Crystal; Symmetry; Functional; Theoretical VBM–CBM gap [eV]; experiment
CsLi2As; Pmmn; HSE; 1.42; -
BaAgO2; P4/mmm; GGA-PBEsol; 0.00; -
orthorhombic LaCrO3; -; HSE; 4.41; optical gap 3.4 eV (orthorhombic, optical measurement)
MgWO4; P2/c; HSE; 4.39; band gap 4.06 eV (wolframite, monoclinic)
NaSbTeO6; Imma, #74; r²SCAN; 1.81; -
HgCdV4O12; P-1; HSE; 3.20; -
Li2BaSnS4; I-42m; HSE; 3.59; band gap 3.07 eV (tetragonal)
ZnAu(CN)3; Aem2, #39; HSE; 4.64; -
CsI2Br; R3m; G0W0 with spin-orbit coupling; 3.48; -
zinc blende CdTe; -; PBE0; 2.09; band gap 1.44 eV
TiGeTe6; C2/m, #12; HSE; 0.59; -
K2LiCu2S3; Amm2; r²SCAN; 0.00; -
LaIO4; Cc, #9; r2SCAN+D4; 2.49; -
Ag2CuAsS4; Pc; HSE; 1.35; -
CsPbClF2; P4mm, #99; HSE; 4.19; -
LiZnNb3O9; P3c1; HSE; 4.63; -
PbBiO2I; Cmcm, #63; HSE; 2.89; PbBiO2I (alloy, I4/mmm): band gap 2.34 eV (optical absorption)
TlAlO2; R-3c, #167; HSE; 3.42; -
CuAu-type ZrHg; -; DFT-LDA; 0.00; -
Zr2N2ICl; R3m, #160; DD-r2SCANH with spin-orbit coupling; 1.51; -
CsCa(N3)Cl2; P2/m; HSE; 5.68; -
K3Ta3V2O14; P31m; an optimally tuned hybrid with spin-orbit coupling; 4.52; -
Li2SeI6; C2/m; DD-r2SCANH with spin-orbit coupling; 1.60; -
Lu2Te3; Fddd, #70; HSE; 1.10; -